{"formula": "tetragonal NbZn2Al", "sg": "P4/mmm", "xc": "DFT (r2SCAN)", "net magnetization [μ_B/atom]": 0.00}
{"formula": "rhombohedral AsTe3", "sg": "R-3m", "xc": "r2SCAN+rVV10", "net magnetization [μ_B/atom]": 0.00}
{"formula": "tetragonal Fe4CoB2P", "sg": "I4/mcm", "xc": "DFT (r2SCAN)", "net magnetization [μ_B/atom]": 1.17, "expt.": "Fe4CoB2P (alloy, tetragonal Cr5B3 type, I4/mcm): saturation moment per atom 0.8387 μB (5 K, SQUID magnetometry)"}
{"formula": "monoclinic Co7Ge3", "sg": "C2/m", "xc": "DFT (r2SCAN)", "net magnetization [μ_B/atom]": 1.00}
{"formula": "orthorhombic SiAs2", "sg": "Pbam", "xc": "optB86b-vdW", "net magnetization [μ_B/atom]": 0.00}
{"formula": "tetragonal LiBi", "sg": "P4/mmm", "xc": "DFT (LDA)", "net magnetization [μ_B/atom]": 0.00}
{"formula": "rhombohedral Y2SiTe", "sg": "R-3m", "xc": "hybrid DFT (HSE06)", "net magnetization [μ_B/atom]": 0.00}
{"formula": "Y3Ga11", "sg": "Immm", "xc": "DFT (r2SCAN)", "net magnetization [μ_B/atom]": 0.00}
{"formula": "cubic ZrIrBi", "sg": "F-43m", "xc": "DFT (r2SCAN)", "net magnetization [μ_B/atom]": 0.00}
{"formula": "hexagonal Ni3Si", "sg": "P63/mmc", "xc": "DFT (r2SCAN)", "net magnetization [μ_B/atom]": 0.00}
{"formula": "Au2Ta4O11", "sg": "Cc", "xc": "DFT (r2SCAN)", "net magnetization [μ_B/atom]": 0.00}
{"formula": "BaLaCuO2(BO3)", "sg": "P4bm", "xc": "DFT (r2SCAN)", "net magnetization [μ_B/atom]": 0.00}
{"formula": "Ca3Ru4Ge4", "sg": "I-43m", "xc": "DFT (r2SCAN)", "net magnetization [μ_B/atom]": 0.00}
{"formula": "cubic Sc4Ga2O", "sg": "Fd-3m", "xc": "DFT (r2SCAN)", "net magnetization [μ_B/atom]": 0.25}
{"formula": "monoclinic Ba2Ti6O13", "sg": "C2/m", "xc": "r2SCAN+U", "net magnetization [μ_B/atom]": 0.00}
{"formula": "rhombohedral Sb2Te3", "sg": "R-3m", "xc": "rev-vdW-DF2", "net magnetization [μ_B/atom]": 0.00}